{"formula": "ThSe2S", "sg": "Pm, No. 6", "xc": "rVV10", "volume [Å³/atom]": 28.6}
{"formula": "L21 FeCo2Ge", "case": "neutral Fe vacancy (V_Fe), supercell of 32 atoms", "xc": "PBEsol", "mean outward shift of the defect site's first shell of neighbours [Å]": 0.032, "largest shift of a host atom [Å]": 0.062}
{"formula": "MgCdO2", "sg": "P-4m2, No. 115", "xc": "PBEsol", "highest zone-centre vibration of the computed cell [cm⁻¹]": 507.7, "energy of mixing from CdO and MgO in the F-43m structure [meV/atom]": -1.127}
{"formula": "Si4GeC3", "sg": "P-43m", "case": "P substituting for Si, 25% P", "xc": "PBE", "density of states within about 0.4 eV of the Fermi level [states/eV per atom]": 0.145}
{"formula": "CdHg2Zn2Te5", "sg": "Imm2, No. 44", "case": "neutral Hg self-interstitial (Hg_i), 30-atom host supercell, chemical potentials taken from the elemental phases", "xc": "PW91", "remark": "doubtful: it includes the strain energy of another functional's geometry", "formation energy [eV]": 1.95}
{"formula": "CoGe2", "sg": "P-3m1", "case": "(10-10) surface, 7.9 Å film", "xc": "PBE", "remark": "doubtful", "largest spin moment on one atom [μB]": 0.605}
{"formula": "SnGe(11-20) slab", "sg": "R-3m, No. 166", "case": "8.8 Å thick hydrogen-passivated film", "xc": "PBE", "calculated band gap [eV]": 0.28}
{"formula": "Si4C(11-20) slab", "sg": "R3m, No. 160", "case": "7.0 Å slab", "xc": "r²SCAN", "density of states within about 0.2 eV of the Fermi level [states/eV per atom]": 0.138}
{"formula": "SnGeSi", "sg": "P3m1, No. 156", "case": "neutral Ge vacancy (V_Ge) (next to 4 Si), 24-atom host supercell, chemical potentials taken from the elemental phases", "xc": "LDA", "remark": "doubtful: it includes the strain energy of another functional's geometry", "formation energy [eV]": 1.99}
{"formula": "wurtzite aluminum antimonide(10-10) slab", "sg": "P63mc, No. 186", "case": "11.4 Å slab", "xc": "PBE", "electron affinity [eV]": 3.81, "observed": "AlSb (zincblende, F-43m): electron affinity = 3.65 eV"}
{"formula": "CsOs2O6", "sg": "Fd-3m", "case": "neutral Os vacancy, 36-atom cell, from the pure elements", "xc": "SevenNet-0 (machine-learned potential)", "formation energy [eV]": 3.43}
{"formula": "H4PF", "sg": "P63mc", "case": "neutral H vacancy (next to 1 P), 36-atom cell", "xc": "PBEsol", "mean outward shift of the defect site's first shell of neighbours [Å]": -0.075, "largest shift of a host atom [Å]": 0.289}
{"formula": "Mo4Se5S3", "sg": "Cm, No. 8", "case": "two-dimensional structure, 1-layer slab", "xc": "rev-vdW-DF2", "cleavage energy [J/m2]": 0.35}
{"formula": "GaInO3", "sg": "R3c, No. 161", "xc": "PBE", "density [g/cm³]": 6.705, "mean distance to the nearest neighbour [Å]": 2.001, "lattice constant a [Å]": 5.330, "lattice constant c [Å]": 14.04, "mean distance from Ga to its 6 nearest neighbours [Å]": 2.057}
{"formula": "In2AlSb2As(11-20) slab", "sg": "P3m1, No. 156", "case": "4.4 Å slab", "xc": "SevenNet-0 (machine-learned potential)", "surface energy [J/m2]": 0.31}
{"formula": "Ti5C2N3", "sg": "Immm", "xc": "MACE-MPA-0 (machine-learned potential)", "lowest optical phonon at the zone centre (negative if imaginary) [cm⁻¹]": 151.1}
{"formula": "LuScSi2O7", "sg": "C2, No. 5", "case": "F incorporated on the O sublattice (F_O) (site 3 of 4), 1 out of 21", "xc": "PBE", "lattice constant a [Å]": 6.667, "lattice constant b [Å]": 8.856, "lattice constant c [Å]": 4.788, "mean distance from the doped site to its 2 nearest neighbours [Å]": 2.088, "change in volume per atom [%]": 2.416}
{"formula": "ZrTi3N4(010) slab", "sg": "C2/m, No. 12", "case": "7.6 Å slab", "xc": "PBEsol", "density of states within about 0.2 eV of the Fermi level [states/eV per atom]": 0.513}
{"formula": "LaSO(110) slab", "sg": "Cmce, No. 64", "case": "8.0 Å slab", "xc": "HSE06@PBE", "calculated smallest direct gap [eV]": 3.074}
{"formula": "TiCrFe2S4", "sg": "P2/m, No. 10", "xc": "LAK", "remark": "doubtful", "net magnetic moment [μB/atom]": 1.00}
{"formula": "SnSi2Ge3", "sg": "Cm", "xc": "PBEsol", "lattice constant a [Å]": 7.013, "lattice constant b [Å]": 12.12, "lattice constant c [Å]": 4.038, "density [g/cm³]": 4.648, "mean distance to the nearest neighbour [Å]": 2.430, "mean distance from Sn to its 4 nearest neighbours [Å]": 2.618}
{"formula": "Hf3ZrS8", "sg": "P-3m1", "case": "Ta substituting for Hf (site 1 of 2), 1 in 9", "xc": "rVV10", "lattice constant a [Å]": 3.653, "lattice constant c [Å]": 23.41, "mean distance from the doped site to its 6 nearest neighbours [Å]": 2.515, "change in volume per atom [%]": -1.137}
{"formula": "Ti3MoSi8", "sg": "C222, No. 21", "case": "neutral Si vacancy (V_Si) (next to 5 Si and 5 Ti), supercell of 36 atoms", "xc": "PBEsol", "density of states within about 0.4 eV of the Fermi level [states/eV per atom]": 0.393}
{"formula": "alpha-cristobalite silica", "xc": "PBEsol", "elastic constant C44 [GPa]": 70.58, "observed": "C44 = 67.2 GPa (Brillouin scattering)"}